## CuSb2GaSe5 (No. 156)
PBEsol+D3(BJ) results
density of states N(E) averaged over approximately EF ± 0.2 eV: 0.203 states/eV per atom

## LiCo2GaO4 (No. 12)
r2SCAN+SOC results
remark: doubtful
density of states N(E) averaged over approximately EF ± 0.2 eV: 0.063 states/eV per atom

## TaNb2HfC3 (R3m)
DFT-PBE results
density of states N(E) averaged over approximately EF ± 0.2 eV: 0.457 states/eV per atom

## HfZr4C2N3 (No. 166)
r2SCAN+rVV10 results
density of states N(E) averaged over approximately EF ± 0.2 eV: 0.231 states/eV per atom

## D022 vanadium trialuminide (No. 139), +3.6% (001) biaxial strain
DFT-PBEsol results
density of states N(E) averaged over approximately EF ± 0.2 eV: 0.277 states/eV per atom
average vF: 1.871 10⁵ m/s
E_strained − E_unstrained: 33.31 meV atom⁻¹
mean in-plane stress σ∥ (positive = tensile): 9.576 GPa

## CuAl (No. 221)
DFT-PBEsol results
density of states N(E) averaged over approximately EF ± 0.2 eV: 0.323 states/eV per atom
average vF: 8.850 10⁵ m/s
stiffness matrix element C11: 120.7 GPa
stiffness matrix element C12: 130.2 GPa
stiffness matrix element C44: 52.40 GPa

## AgSb2Au (No. 65)
DFT-PBEsol results
density of states N(E) averaged over approximately EF ± 0.2 eV: 0.389 states/eV per atom
average vF: 12.19 10⁵ m/s

## RuSi2 (No. 225)
PW91 results
density of states N(E) averaged over approximately EF ± 0.2 eV: 0.793 states/eV per atom
average vF: 5.194 10⁵ m/s

## HfSnS4 (No. 65)
DFT-r2SCAN results
density of states N(E) averaged over approximately EF ± 0.2 eV: 0.033 states/eV per atom

## AlBCSe (P3m1)
DFT (LDA) results
density of states N(E) averaged over approximately EF ± 0.2 eV: 0.243 states/eV per atom
average vF: 9.805 10⁵ m/s

## BaMg4Si3 (P4/mmm)
DFT (LDA) results
density of states N(E) averaged over approximately EF ± 0.2 eV: 0.178 states/eV per atom

## C15 KBi2
TPSS results
remark: doubtful
density of states N(E) averaged over approximately EF ± 0.2 eV: 0.616 states/eV per atom

## NaBa3N (No. 194), -2% (10-10) biaxial strain
DFT (LDA) results
density of states N(E) averaged over approximately EF ± 0.2 eV: 0.639 states/eV per atom
E_strained − E_unstrained: 2.682 meV atom⁻¹
mean in-plane stress σ∥ (positive = tensile): -0.643 GPa

## SbTe2I (No. 51)
DFT-PBEsol results
density of states N(E) averaged over approximately EF ± 0.2 eV: 0.324 states/eV per atom

## CoPdTe4 (No. 10), -1.6% (001) biaxial strain
DFT-PBE results
density of states N(E) averaged over approximately EF ± 0.2 eV: 0.401 states/eV per atom

## CGe2Si2 (No. 160), external pressure of 1 GPa
DFT-PBE results
density of states N(E) averaged over approximately EF ± 0.2 eV: 0.144 states/eV per atom

## Ga2NAs (No. 156), +0.5% (10-10) biaxial strain
DFT-PBE results
density of states N(E) averaged over approximately EF ± 0.2 eV: 0.147 states/eV per atom
E_strained − E_unstrained: 0.442 meV atom⁻¹
mean in-plane stress σ∥ (positive = tensile): 0.816 GPa

## RuNiAl2 (P4/mmm), -0.8% biaxial strain in the (001) plane
DFT-PBEsol results
density of states N(E) averaged over approximately EF ± 0.2 eV: 0.354 states/eV per atom
average vF: 5.284 10⁵ m/s
E_strained − E_unstrained: 1.520 meV atom⁻¹
mean in-plane stress σ∥ (positive = tensile): -2.776 GPa

## δ′-NbN (P63/mmc)
DFT-PBE results
density of states N(E) averaged over approximately EF ± 0.2 eV: 0.204 states/eV per atom
arithmetic mean of the Voigt and Reuss shear moduli: 197.0 GPa
VRH-averaged elastic modulus E: 489.3 GPa
stiffness matrix element C11: 579.5 GPa
stiffness matrix element C12: 208.2 GPa
stiffness matrix element C13: 162.1 GPa
measured: NbN (hexagonal): Young's modulus 480 GPa; NbN (phase not stated): shear modulus 156 GPa (isotropic average)

## 4H-silver (No. 194), initial symmetry P63/mmc
SCC-DFTB (tight binding) results
density of states N(E) averaged over approximately EF ± 0.2 eV: 0.342 states/eV per atom
average vF: 11.54 10⁵ m/s
energy relative to fcc: 1.80 meV atom⁻¹

## Ti3Zr2N5 (No. 166)
revPBE results
density of states N(E) averaged over approximately EF ± 0.2 eV: 0.380 states/eV per atom

## rock-salt SiC (Fm-3m)
DFT-PBE results
density of states N(E) averaged over approximately EF ± 0.2 eV: 0.150 states/eV per atom

## FeNi (No. 123), same cell size and shape as FePt
DFT-PBE results
density of states N(E) averaged over approximately EF ± 0.2 eV: 0.855 states/eV per atom
average vF: 3.805 10⁵ m/s
degree of spin polarisation around EF: -57.19 %
largest local spin magnetic moment μ_spin: 2.899 μ_B
measured: unstrained FeNi (alloy, Fm-3m): ordered moment 2.6 μB (for Fe, neutron diffuse scattering)

## PtZr (No. 221)
DFT-PBE results
density of states N(E) averaged over approximately EF ± 0.2 eV: 1.055 states/eV per atom
average vF: 5.361 10⁵ m/s

## tantalum trialuminide (No. 139), same cell size and shape as NiAl3
WC results
density of states N(E) averaged over approximately EF ± 0.2 eV: 0.146 states/eV per atom

## Ti2GeO (No. 65)
SCAN results
density of states N(E) averaged over approximately EF ± 0.2 eV: 0.311 states/eV per atom
average vF: 3.850 10⁵ m/s

## Au3Ge (No. 225), external pressure of 15 GPa
DFT (LDA) results
remark: doubtful: the result may owe much to the strain of another method's geometry
density of states N(E) averaged over approximately EF ± 0.2 eV: 0.171 states/eV per atom
average vF: 12.29 10⁵ m/s

## WMoN2 (No. 156)
revPBE results
density of states N(E) averaged over approximately EF ± 0.2 eV: 0.356 states/eV per atom

## hafnium ditelluride (No. 164)
DFT (LDA) results
density of states N(E) averaged over approximately EF ± 0.2 eV: 0.304 states/eV per atom
average vF: 5.532 10⁵ m/s

## In2Ga2N3As (No. 156)
PBE+D3(BJ) results
remark: doubtful: the k-mesh, or the interpolation on it, may be too coarse
density of states N(E) averaged over approximately EF ± 0.2 eV: 0.206 states/eV per atom

## YNbSe2Te2 (No. 187), external pressure of 8 GPa
optB88-vdW results
density of states N(E) averaged over approximately EF ± 0.2 eV: 0.925 states/eV per atom

## ZrRu (Pm-3m), on the lattice of TiRu
DFT-PBE results
density of states N(E) averaged over approximately EF ± 0.2 eV: 0.295 states/eV per atom
average vF: 7.746 10⁵ m/s
isotropically averaged Drude plasma energy: 6.195 eV
bulk resistivity × MFP, directional mean: 11.30 10⁻¹⁶ Ω m²